Calculations on GeSi$_{13}$ (R3m, #160) (uniaxially strained by -1% along [1$\bar{1}$00]) with Tersoff (force field) yield a volume of 20.1 Å³ per atom.
With SCAN, we obtain for GaB$_5$N$_6$ (P$\bar{6}$2m, #189) (-0.8% equibiaxial strain in (11$\bar{2}$0)) a hole mass (harmonic mean over directions) of 0.927 m_e.
With DFT (LDA), we obtain for Ge2CSe6 (C222) (at 4.5 GPa) a volume of 26.8 Å³ per atom.
With PW91, we obtain for Na3AgH4O4 (Cm) a calculated smallest direct gap of 1.373 eV.
With DFT (PBE), we obtain for Pd$_2$NI (P4$_2$, #77) an energy of formation of 0.44 eV per atom.
Calculations on Hf$_2$Ti$_6$CN$_3$ (C2/m, #12) (uniaxially strained by -3% along [100]) with PET-MAD-S 1.6 (machine-learned potential) yield a volume of 13.3 Å³ per atom.
Calculations on B$_2$NSb (P3m1, #156) (+1% equibiaxial strain in (0001)) with DFT (r2SCAN) yield a density of states at the Fermi level of 0.202 states/eV per atom.
Calculations on Ga$_4$P$_2$AsSb (Amm2, #38) (+3% [100] uniaxial strain, lateral dimensions fixed) with DFT (r2SCAN) yield an energy relative to the unstrained cell of 8.597 meV/atom and a uniaxial stress, positive in tension of 3.908 GPa.
With DFT (PBE), we obtain for an isolated sheet of TaSe$_2$ a density of states within about 0.2 eV of the Fermi level of 0.810 states/eV per atom and a mean in-plane Young's modulus of the sheet of 87.25 N/m.
With DFT (r2SCAN), we obtain for ZnSiN2 (P21/c) (at 5 GPa) an enthalpy relative to the R3m structure of -219.4 meV/atom.
Calculations on zinc-blende GaN (F$\bar{4}$3m, #216) with PBEsol+D3 yield a shear modulus (Hill average) of 100.2 GPa, a Young's modulus (Hill average) of 253.7 GPa, an elastic constant C11 of 259.5 GPa, an elastic constant C12 of 140.6 GPa and an elastic constant C44 of 142.3 GPa. Measurements on GaN (F-43m) find a C11 of 285 GPa (4.7 K, picosecond acoustics). Measurements on GaN (F-43m) find a Young's modulus of 293 GPa (film, Berkovich nanoindentation), a C12 of 149 GPa (film, 515 nm, 295 K, surface Brillouin scattering) and a C44 of 157.7 GPa (film, 515 nm, 295 K, surface Brillouin scattering). Measurements on GaN (hexagonal, P63mc) find a shear modulus of 121 GPa (Voigt average of measured single-crystal stiffnesses).
With DFT (r2SCAN), we obtain for Zr$_2$TaMoSi$_4$ (Pmm2, #25) (using the Ti$_2$TaMoSi$_4$ cell parameters) (remark: doubtful: it relaxed to a cell whose proportions differ from the given one's by over 8%) a density of states within about 0.2 eV of the Fermi level of 0.359 states/eV per atom.
Calculations on a sheet of Sn3Ge5S4Se4 with DFT (PBEsol) (remark: doubtful) yield an ionization potential of 4.59 eV.
Calculations on InCuO (Pma2) with rVV10 yield an energy of formation of -0.60 eV per atom.
Calculations on Sr$_2$ScNbO$_6$ (P4/mmm, #123) with DFT (PBEsol) yield an energy of formation of -3.18 eV per atom.
With r2SCAN+D3(BJ), we obtain for TiSnTe$_4$ (P2/m, #10) (external pressure of 4 GPa) a density of states within about 0.2 eV of the Fermi level of 0.396 states/eV per atom.